[DFT-PBE] zirconium beryllium arsenide (Zr2BeAs2) (P-6m2): volume per atom = 17.3 A^3/atom
[DFT (r2SCAN)] ScNi3 (Pm-3m): volume per atom = 12.4 A^3/atom
[r2SCAN+rVV10] TiNiSi-type LaPtSn: volume per atom = 23.8 A^3/atom; vs measured: volume = 23.63 Å³/atom (diffraction)
[DFT-PBE] BaPt2Ag2 intermetallic (I4/mmm): volume per atom = 23.0 A^3/atom
[DFT (r2SCAN)] sodium tungsten oxide (Na4WO5) (P-1): volume per atom = 11.9 A^3/atom
[r2SCAN+rVV10] fluorite-type O2Pb: volume per atom = 12.4 A^3/atom; vs measured: O2Pb (P42/mnm): volume = 13.88 Å³/atom (diffraction)
[DFT (r2SCAN)] MgTiW3N6 (P6322): volume per atom = 10.2 A^3/atom
[r2SCAN+rVV10] CaCdClF3 (P4/nmm): volume per atom = 14.5 A^3/atom
[r2SCAN+rVV10] lanthanum platinum sulfide (LaPt3S4) (Pm-3n): volume per atom = 18.9 A^3/atom
[r2SCAN+rVV10] rubidium zinc tin telluride (Rb2ZnSnTe4) (I-42m): volume per atom = 34.6 A^3/atom
[r2SCAN+rVV10] Ag2Cd3 intermetallic (P-3m1): volume per atom = 19.2 A^3/atom
[DFT (r2SCAN)] magnesium zinc oxide (MgZnO2) (I41/amd): volume per atom = 9.5 A^3/atom
[DFT (r2SCAN)] wolframite-type ScNbO4 (P2/c): volume per atom = 11.6 A^3/atom
[DFT (r2SCAN)] HfCu4In intermetallic (P-6m2): volume per atom = 14.5 A^3/atom
[r2SCAN+rVV10] potassium zinc telluride (K2ZnTe2) (Ibam): volume per atom = 34.9 A^3/atom
[DFT (r2SCAN)] CdO4Rb2Si (C2221): volume per atom = 16.4 A^3/atom; vs measured: volume = 16.46 Å³/atom (diffraction)
[DFT-PBE] calcium titanium boride (CaTiB4) (P6/mmm): volume per atom = 10.2 A^3/atom
[DFT (r2SCAN)] cubic O3Re (Pm-3m): volume per atom = 13.1 A^3/atom; vs measured: volume = 13.02 Å³/atom (diffraction)
[DFT (r2SCAN)] CaCu5-type Cu5La (P6/mmm): volume per atom = 15.5 A^3/atom
[r2SCAN+rVV10] potassium gadolinium bromide (KGdBr4) (P2/m): volume per atom = 35.9 A^3/atom
[DFT (r2SCAN)] MgTl (R-3m): volume per atom = 25.7 A^3/atom; vs measured: MgTl (Pm-3m): volume = 23.88 Å³/atom (diffraction)
[DFT-PBE] LiLa2Ir3 intermetallic (P63/mmc): volume per atom = 19.0 A^3/atom
[DFT (r2SCAN)] scandium magnesium zirconium arsenide (Sc2MgZrAs4) (R3m): volume per atom = 20.7 A^3/atom
[DFT (r2SCAN)] YCuPb intermetallic (P63mc): volume per atom = 22.4 A^3/atom
[DFT (r2SCAN)] GdAl3(BO3)4 (R32): volume per atom = 9.1 A^3/atom; vs measured: volume = 9.06 Å³/atom (diffraction)
[DFT-PBE] NaBa2 (I4/mmm): volume per atom = 56.4 A^3/atom
[DFT (r2SCAN)] dysprosium iridium silicide (DyIrSi) (Pnma): volume per atom = 17.8 A^3/atom; vs measured: volume = 17.72 Å³/atom (diffraction)
[DFT (r2SCAN)] β-BW: volume per atom = 10.3 A^3/atom; vs measured: BW (I41/amd): volume = 10.27 Å³/atom (diffraction)
[DFT (r2SCAN)] B19 TiPt (Pmma): volume per atom = 15.4 A^3/atom; vs measured: TiPt (Pm-3m): volume = 16.26 Å³/atom (diffraction)
[r2SCAN+rVV10] Ge2HfN4 (R-3m), NSP calculation: volume per atom = 11.9 A^3/atom
[DFT (r2SCAN)] Ni12Sn3Te2 (C2/m): volume per atom = 13.9 A^3/atom
[DFT (r2SCAN)] sodium niobium selenide (NaNb2Se4) (P-3m1): volume per atom = 21.7 A^3/atom